Calculated properties

WC gives the (010) surface of ZnGePAs (space group Cc) (11.8 Å film) a VBM depth below vacuum of 5.1 eV.
DFT-PBEsol gives MgH₂OCl₂ (100) (space group Pnma) (13.2 Å film) an electron affinity (EA) of 2.3 eV.
MACE-MPA-0+D3(BJ) (machine-learned potential) gives a chlorine atom occupying a sulfur lattice site (site 4 of 6) in ScSb₃S₆ (space group P2₁/m) (1 in 24) an energy of substitution of -0.5 eV.
DFT (LDA) gives TiMoC (112̄0) (space group R3m) (9.1 Å film) a vacuum work function of 3.6 eV.
DFT-HSE06 gives Fe₂Co (110) (space group I4/mmm) (7.9 Å film) (remark: doubtful: it includes the strain energy of another functional's geometry) a specific surface energy of 2.6 J/m^2.
OFR2 gives a film with its surfaces parallel to the (001) planes of YAgS₂ (about 12 Å thick (on the ordered crystal's own axes)) an electron affinity (EA) of 3.4 eV.
SCAN+rVV10 predicts that an oxygen atom occupying a sulfur lattice site in AgSbS (space group Pnma) (1 in 8) has a theoretical occupied-unoccupied gap of 0.019 eV.
DFT-PBEsol gives an antimony atom occupying a bismuth lattice site in MoBiF₆ (space group R3̄) (1 in 4) a theoretical maximum bandgap in the neighbourhood of the Fermi energy of 1.365 eV and a theoretical occupied-unoccupied gap of 1.365 eV.
optB86b-vdW predicts that a neutral Cu interstitial in ScGeSbTe4 (space group Cm) (42-atom cell, from the pure elements) (remark: doubtful: it includes the strain energy of another functional's geometry) has an E_f of 0.0 eV.
DFT-HSE06 predicts that CdZn₃Se₂Te₂ (112̄0) (space group R3m) (4.2 Å film) has a ⟨d_NN⟩ of 2.487 Å, a vertical distance between the film's topmost and bottommost nuclei of 2.727 Å and a shortest interatomic contact of 2.386 Å.
Measurements on La2Sn2O7 (Fd-3m) find a band gap of 4.3 eV (pyrochlore). DD-r²SCANH predicts that La2Sn2O7 (space group Fd-3m) has a theoretical maximum bandgap in the neighbourhood of the Fermi energy of 5.572 eV and a theoretical occupied-unoccupied gap of 5.572 eV.
DFT-PBEsol predicts that Ir₈Al (001) (space group I4/mmm) (5.8 Å film) has a DOS within ~0.2 eV of E_F of 1.375 states/eV per atom.
DFT-r2SCAN gives Ta₆W₅Mo (space group Immm) a bulk modulus K of 255 GPa.
r²SCAN+SOC predicts that a sheet of Hf2TaSe6 (space group C2/m) (2 layers) has a vacuum work function of 5.0 eV.
DFT-r2SCAN gives CsUAgSe₃ (110) (space group Cmcm) (8.1 Å film) a largest atomic spin magnetic moment of 1.958 μ_B.
Measurements on bulk Sc2S3 (Fddd) find a band gap of 2.53 eV (powder, diffuse reflection spectroscopy). WC predicts that scandium(III) sulfide (010) (space group C2/c) (21.7 Å film) has a theoretical electronic band gap of 1.1 eV.
DFT-r2SCAN predicts that Cu substituting for Mg in MgZrRuRh (space group P4mm) (1 in 8) has a unit cell dimension a of 3.216 Å, a unit cell dimension c of 6.193 Å, a ⟨d⟩ from the doped site to its 14 NNs of 2.901 Å and a per-atom volume change ΔV/V_0 of -1.070 %.
DFT-PBEsol predicts that Y₂MnGa₃ (space group P6₃/mmc) has an E_f of -0.5 eV/atom.
vdW-DF-cx gives YPt₂Al (112̄0) (space group P6₃/mmc) (10.8 Å film) a DOS within ~0.2 eV of E_F of 0.475 states/eV per atom.
DFT-r2SCAN gives the neutral oxygen vacancy in SrMgIrO₆ (space group P312) (27-atom cell) a mean outward relaxation of the nearest neighbours around the defect of 0.277 Å and a maximum atomic displacement in the host lattice of 0.380 Å.
SevenNet-0 (machine-learned potential) gives the neutral nickel vacancy in CrPtPdNi (space group F222) (32-atom cell, from the pure elements) an E_f of 0.9 eV.
DFT-PBEsol gives BeCuGaSe₃ (010) (space group Cm) (7.7 Å film) an electron affinity (EA) of 4.0 eV.
DFT-r2SCAN predicts that N substituting for C in Ni3AuC (space group Pm-3m) (1 in 7) has an energy of substitution of -0.7 eV.
BEEF-vdW gives a nitrogen atom occupying an oxygen lattice site in RbAgO₂ (space group C2/c) (1 in 16) a net magnetic moment of the simulation cell (spin only) of 1 μ_B and a largest atomic spin magnetic moment of 0.626 μ_B.